Computed values

Hf3S [Cmcm], (021) surface | r²SCAN | work function 3.39 eV
orthorhombic Ca2 Ce1 O4 [Pbam] | HSE06 | calculated least direct gap 4.28 eV | calculated band gap with spin-orbit coupling 4.10 eV | density 4.67 g/cm³ | energy above competing phases 27 meV/atom
Li2CaGeO4 [I-42m] | r²SCAN+rVV10 | energy of formation -2.49 eV per atom
hexagonal pentatitanium trisilicide | a learned potential, at 300 K with vibrations, on a structure that the potential relaxed and DFT didn't | volume at 300 K with vibrations by a learned potential 15.45 Å³ per atom [expt.: volume = 15.57 Å³/atom (diffraction)]
monoclinic Al2 Ga2 Ge1 O8 [C2/m] | r²SCAN | energy of formation -2.49 eV per atom
rhombohedral Hg3 In2 S3 Se3 [R3] | r²SCAN+rVV10 | energy of formation -0.43 eV per atom
orthorhombic In4 La1 Ni1 [Cmcm] | r²SCAN | volume 23.0 Å³ per atom [expt.: volume = 22.78 Å³/atom (diffraction)]
orthorhombic Al1 K2 Li1 P2 [Ibam] | the study of doping limits (r²SCAN, against HSE06's band edges) | n-type doping limit below the conduction-band bottom 0.40 eV | p-type doping limit above the valence-band top -0.01 eV
orthorhombic Ge1 V5 [Cmmm] | r²SCAN | energy of formation -0.22 eV per atom
Ba3Lu4O9 [R3] | a search for hops corrected in HSE06 (with a learned potential, which alone relaxed some or all structures) (remark: here with no correction for the supercell's size) | migration barrier for O by vacancies along the easiest path, by HSE06 0.59 eV
Ti4VSi3 [I4/mcm], (001) surface | the study of adsorption in BEEF-vdW (on RPBE's structures) | spread of the adsorption energy of H over BEEF-vdW's ensemble 0.06 eV | spread of the adsorption energy of S over BEEF-vdW's ensemble 0.12 eV | spread of the adsorption energy of H less that of S over BEEF-vdW's ensemble 0.11 eV
monoclinic Ag2 Ge1 Hg1 S1 Te3 [Cm] | HSEsol | net moment 0.00 μB per atom